DFT results

Formula	Space group	Functional	net magnetization [Bohr magnetons per atom]	observed
Rh4Mn3LaO12	Im-3	r2SCAN+U	0.0	-
ZrGdF7	P2_1	DFT-r2SCAN	0.0	-
Ti3Na2Cl8	C2/m	r2SCAN+U	0.2	-
TiMnSr4O8	Cmmm	r2SCAN+U	0.0	-
U2RhC2	I4/mmm	DFT-r2SCAN	0.5	-
YbRbS2	R-3m	r2SCAN+rVV10	0.0	-
Ca4Fe9O17	P1	r2SCAN+U	0.0	-
Os2Cd2O7	Fd-3m	DFT-r2SCAN	0.0	-
Cr4InAuS8	F-43m	DFT-r2SCAN	0.9	-
CuIO4H	Pnma	r2SCAN+rVV10	0.0	-
aeschynite-type WCrYO6	-	r2SCAN+U	0.0	-
MoCrO4	Cmmm	r2SCAN+U	0.7	-
CoNb2O6	Pbcn	r2SCAN+U	0.3	-
GdNO5H2	P2_1	r2SCAN+rVV10	0.0	-
Cr4AlZnS8	F-43m	DFT-r2SCAN	0.9	-
KCoPO4·H2O	Pc	r2SCAN+U	0.0	-
IrBaO3	C2/c	DFT-r2SCAN	0.2	IrBaO3 (9-layer polytype, C2/m): saturation moment per atom 0.006 μB (5 K, magnetisation)
TiMn2O6	P-31m	r2SCAN+U	0.0	-
BaLaCrO4	I4mm	r2SCAN+U	0.0	-
GaCuLaSrO5	Cm	DFT-r2SCAN	0.0	-
orthorhombic V2Mn3O8	-	r2SCAN+U	0.4	-
wurtz-kesterite FeAg2SiS4	-	DFT-r2SCAN	0.0	-
TaSr3O6	P2_1/c	DFT-r2SCAN	0.1	-
Sn2MnSr2O8	C2/m	r2SCAN+U	0.0	-